Computed values

cubic CoInSn (F-43m, no. 216)
functional: MS-PBEl
formation energy: -0.01 eV/atom

ScTaAu8 (P4/m)
functional: LDA
calculated bandgap: 0.00 eV

orthorhombic Na2NiO2 (Immm, no. 71), (100) in-plane biaxial strain of -1%
functional: PBEsol
hole eff. mass (directional harmonic avg.): 3.473 m_e
E_strained − E_unstrained: 1.487 meV/atom
average in-plane normal stress (+ tensile, − compressive): -1.750 GPa

AgCoCl3 (Cmc21)
functional: HSE06+D3(BJ)
highest spin moment of any atom: 2.646 μ_B

orthorhombic K2Ag2TiSe4 (C222, no. 21)
functional: r2SCAN
volume: 28.0 Å^3/atom

tetragonal Au5Al (P4/mmm, no. 123)
functional: PBEsol
volume: 16.7 Å^3/atom

tetragonal HfRh4In2Si (P4/mmm, no. 123), (001) in-plane biaxial strain of +1%
functional: r2SCAN+SOC
calculated bandgap: 0.00 eV

hexagonal tungsten carbide (P-6m2, no. 187), (11-20) in-plane biaxial strain of -1.5%
functional: r2SCAN+SOC
volume: 10.2 Å^3/atom
measured: unstrained WC (P-6m2): volume = 10.32 Å³/atom (diffraction)

trigonal HgBe3S3Te (P3m1, no. 156)
functional: PBEsol
formation energy: -0.54 eV/atom

tetragonal Na5Co2S4Br (I4mm, no. 107)
functional: PBEsol
volume: 20.4 Å^3/atom

monoclinic V5Se2S2 (C2/m, no. 12), (001) in-plane biaxial strain of +3.6%
functional: r2SCAN
D(E) averaged from about 0.2 eV below to about 0.2 eV above EF: 0.687 states/eV per atom
E_strained − E_unstrained: 26.64 meV/atom
average in-plane normal stress (+ tensile, − compressive): 7.268 GPa

orthorhombic Nb2TaVGe2 (Immm, no. 71)
functional: SG4
volume: 15.9 Å^3/atom

Au2InSn (P4/mmm)
functional: PBEsol
calculated density: 12.60 g/cm^3
mean nearest-neighbour distance: 2.986 Å
length of lattice vector a: 3.705 Å
lattice parameter c: 6.022 Å
In-site bond length averaged over the 10 nearest neighbours: 3.010 Å

trigonal Sn2VMo2S10 (P-3m1, no. 164)
functional: TM
D(E) averaged from about 0.4 eV below to about 0.4 eV above EF: 0.429 states/eV per atom
spin polarization near the Fermi level: 33.77 %
highest spin moment of any atom: 1.234 μ_B

monoclinic RbUO3Cl (P21/m, no. 11)
functional: HSE12
calculated smallest direct gap: 4.403 eV

rhombohedral RbNCO (R3m, no. 160)
functional: HSE06
calculated bandgap: 5.59 eV

trigonal RaPb2P2 (P-3m1, no. 164)
functional: PET-MAD-S 1.6 (machine-learned potential)
volume: 32.5 Å^3/atom

La2SSe2 (C2/m)
functional: PET-MAD-S 1.6 (machine-learned potential)
formation energy: -2.31 eV/atom

rhombohedral BaCuF6 (R-3m, no. 166)
functional: SevenNet-0 (machine-learned potential)
remark: without LO-TO splitting
top zone-centre optical mode: 453 cm^-1

monoclinic SrNi2In2 (C2/m, no. 12)
functional: PET-OMat-S (machine-learned potential)
volume: 21.8 Å^3/atom

Y2BiO2 (I4/mmm), +3.6% uniaxial strain along [100]
functional: LDA
remark: doubtful
E_strained − E_unstrained: 6.488 meV/atom

monoclinic Ta5W2 (C2/m, no. 12), (001) in-plane biaxial strain of -1%
functional: r2SCAN
length of lattice vector a: 10.22 Å
b: 3.224 Å
lattice parameter c: 7.376 Å
calculated density: 17.58 g/cm^3
mean nearest-neighbour distance: 2.748 Å
minimum first-shell distance around W: 2.725 Å

La2RuGa10 (I4/mmm)
functional: MACE-MPA-0 (machine-learned potential)
Hill shear modulus: 22.98 GPa
Young's modulus E in the Hill approximation: 61.76 GPa
C11: 107.3 GPa
C12: 39.36 GPa
C13: 48.41 GPa
C33: 105.9 GPa

hexagonal Mg3Y3Au2Cu (P-62m, no. 189), (11-20) in-plane biaxial strain of +1.2%
functional: PBEsol
volume: 21.8 Å^3/atom

monoclinic In5GaSe6 (Cm, no. 8)
functional: rev-vdW-DF2
formation energy: -0.49 eV/atom

monoclinic Cu4LiAl (C2/m, no. 12), +2% [001] uniaxial strain, lateral dimensions fixed
functional: HISS
remark: doubtful: it relaxed to a cell whose proportions differ from the given one's by over 8%
D(E) averaged from about 0.2 eV below to about 0.2 eV above EF: 0.225 states/eV per atom
E_strained − E_unstrained: 2.110 meV/atom
uniaxial tensile stress (negative in compression): 2.533 GPa

orthorhombic Co2Pt (Cmcm, no. 63), ↑↓↑↓ spin order
functional: WC
highest spin moment of any atom: 1.248 μ_B
relative energy vs. the run started with all spins parallel: 292.4 meV per Co atom

cubic BaPbSnBiO6 (F-43m, no. 216)
functional: HSE06
D(E) averaged from about 0.2 eV below to about 0.2 eV above EF: 0.096 states/eV per atom

orthorhombic V11Fe (Immm, no. 71)
functional: PBEsol
bulk modulus B: 207 GPa

Cu9Se8 (Fm-3m)
functional: HSE06
remark: doubtful: it includes the strain energy of another functional's geometry
formation energy: -0.10 eV/atom

monoclinic Al2Ti2O7 (C2/c, no. 15)
functional: WC
calculated smallest direct gap: 3.729 eV

orthorhombic V4CdO10 (Amm2, no. 38), -0.75% axial strain in the [001] direction
functional: r2SCAN
D(E) averaged from about 0.4 eV below to about 0.4 eV above EF: 0.207 states/eV per atom
spin polarization near the Fermi level: 88.13 %
highest spin moment of any atom: 0.698 μ_B
E_strained − E_unstrained: 0.155 meV/atom
uniaxial tensile stress (negative in compression): -0.410 GPa